Calculated properties

Mo6CaS8 (R-3), +1.6% uniaxial strain along [0001], other dimensions held; revPBE (remark: doubtful); average DOS within approximately ±0.4 eV of the Fermi level: 0.463 states/eV per atom
Sc2InN3 (P-3m1); PW91; calculated band-gap energy: 1.05 eV
MoO3, sheet, +0.5% biaxial strain in its plane; DFT (PBEsol); electron affinity (EA): 6.80 eV
TiSi3O8 (Cmmm), -1.6% biaxial strain in the (100) plane; DFT (PBEsol); harmonic mean of the directional hole effective masses: 1.489 mₑ; energy relative to the unstrained structure: 10.01 meV atom⁻¹; mean in-plane stress (negative in compression): -11.70 GPa
GaAs (I4mm), at 1.5 GPa; rVV10; average volume per atom: 21.2 Å^3/atom [lab value: GaAs (F-43m) at ambient pressure: volume = 22.59 Å³/atom (diffraction)]
ordered Hg0.5Cd0.5S0.5Te0.5 (R3m), at 1 GPa; DFT (PBEsol); relative volume variation: -1.940 %
InGa4Sb5 (R3m), on the lattice of InAl4Sb5; r2SCAN meta-GGA; average nearest-neighbor distance ⟨d_NN⟩: 2.684 Å; mean distance between the gallium site and the 4 closest atoms: 2.690 Å
BiSbSeTe2, two-dimensional (2D) nanosheet; DFT (PBE); lowest Γ-point phonon frequency excluding acoustic modes (imaginary reported as negative): 35.44 1/cm
InGaTe2 (R-3m); DFT (PBEsol); cell parameter a: 4.227 Å; unit cell dimension c: 20.79 Å; crystal density: 6.811 g cm⁻³; average nearest-neighbor distance ⟨d_NN⟩: 2.969 Å
BaCrS2 (P4/nmm); r2SCAN meta-GGA; total magnetic moment per atom: 1.00 μB per atom
ordered Cd0.5Hg0.5S (P-4m2); DFT (PBE); lowest Γ-point phonon frequency excluding acoustic modes (imaginary reported as negative): 33.04 1/cm
ordered Hg3P0.5As1.5 (R-3m); DFT-LDA; total DOS at the Fermi energy: 0.501 states/eV per atom
FePtNi2 (Pmm2); DFT (PBE); average volume per atom: 12.5 Å^3/atom
ordered W0.5Mo0.5S1.75Se0.25 (P3m1), +2% biaxial strain in the (0001) plane, other dimensions held; PBE+D3(BJ); average nearest-neighbor distance ⟨d_NN⟩: 2.429 Å; minimum first-shell distance around Se: 2.535 Å; distance from Se to its farthest first-shell neighbor: 2.535 Å
ordered GaAs0.5Sb0.5 (R3m); RPBE; average DOS within approximately ±0.2 eV of the Fermi level: 0.025 states/eV per atom
zinc-blende Si0.5Ge0.5 (F-43m); DFT (PBEsol); calculated band-gap energy: 0.46 eV [lab value: Si0.5Ge0.5 (alloy, amorphous): optical gap = 1.45 eV (film, hydrogenated a-Si,Ge:H, about 50 at.% Ge, glow discharge, Tauc plot)]
hexagonal ZrP (P63/mmc); rSCAN (remark: doubtful: it includes the strain energy of another functional's geometry); E_f: -1.57 eV per atom
Pt2Pd3Ge2Si3 (P3m1), at 2.5 GPa; LAK; average DOS within approximately ±0.2 eV of the Fermi level: 0.377 states/eV per atom
Ge3Si5 (Cm); DFT (PBEsol); crystal density: 3.546 g cm⁻³; average nearest-neighbor distance ⟨d_NN⟩: 2.373 Å; cell parameter a: 12.94 Å; lattice constant b: 3.900 Å; unit cell dimension c: 6.754 Å; conventional unit-cell parameter β: 100.0 deg
W2Se3S, sheet; DFT-LDA (remark: doubtful); electron affinity (EA): 3.93 eV
AlTaO4 (P2/c); DFT (PBE); crystal density: 7.280 g cm⁻³; average nearest-neighbor distance ⟨d_NN⟩: 1.917 Å; cell parameter a: 4.562 Å; lattice constant b: 5.516 Å; unit cell dimension c: 4.930 Å; conventional unit-cell parameter β: 91.16 deg [lab value: AlTaO4 (alumotantite, Pbcn): density = 7.47 g/cm³]
InGaAlSb3 (Cm), Cm order with 57% unlike pairs; PBE+D3(BJ) (remark: doubtful: it includes the strain energy of another functional's geometry); E_f: -0.09 eV per atom
Ge2N2O (Cmc21); GLLB-SC; harmonic mean of the directional hole effective masses: 1.365 mₑ
Bi3SbTe6, two-dimensional (2D) nanosheet, +2% uniaxial strain along a shortest lattice vector, other dimensions held; DFT (PBEsol); electron affinity (EA): 4.60 eV
CdZn5S6 (P3m1), +3% biaxial strain in the (0001) plane, other dimensions held; DFT (PBE); average nearest-neighbor distance ⟨d_NN⟩: 2.398 Å; minimum first-shell distance around Cd: 2.536 Å; distance from Cd to its farthest first-shell neighbor: 2.588 Å
rock-salt ZrN (Fm-3m), +1.5% biaxial strain in the (110) plane; DFT (PBEsol); average volume per atom: 12.0 Å^3/atom [lab value: unstrained ZrN (Fm-3m): volume = 11.99 Å³/atom (diffraction)]
Sc2In2YN5 (Imm2); DFT (PBE); calculated band-gap energy: 1.02 eV
ZrNb5CN5 (P3m1); r2SCAN meta-GGA; E_f: -1.29 eV per atom
ordered Mg0.25Cd0.5Hg0.25Te (Cm), -1.2% uniaxial strain along [001]; DFT (PBEsol); harmonic mean of the directional hole effective masses: 0.163 mₑ; energy relative to the unstrained structure: 0.621 meV atom⁻¹; axial stress under uniaxial loading (tensile positive): -0.450 GPa
LaYAl2O6 (I-42m), -3% biaxial strain in the (001) plane, other dimensions held; optB86b-vdW; calculated direct gap E_g,dir: 3.567 eV
TiTaRu2 (P4/mmm), +2% uniaxial strain along [001]; DFT (PBE); cell parameter a: 3.087 Å; unit cell dimension c: 6.436 Å; crystal density: 11.67 g cm⁻³; average nearest-neighbor distance ⟨d_NN⟩: 2.693 Å; minimum first-shell distance around Ru: 2.675 Å; distance from Ru to its farthest first-shell neighbor: 3.345 Å
Sn2OH2 (C2/m), -1.5% biaxial strain in the (010) plane; DFT-LDA; average volume per atom: 14.6 Å^3/atom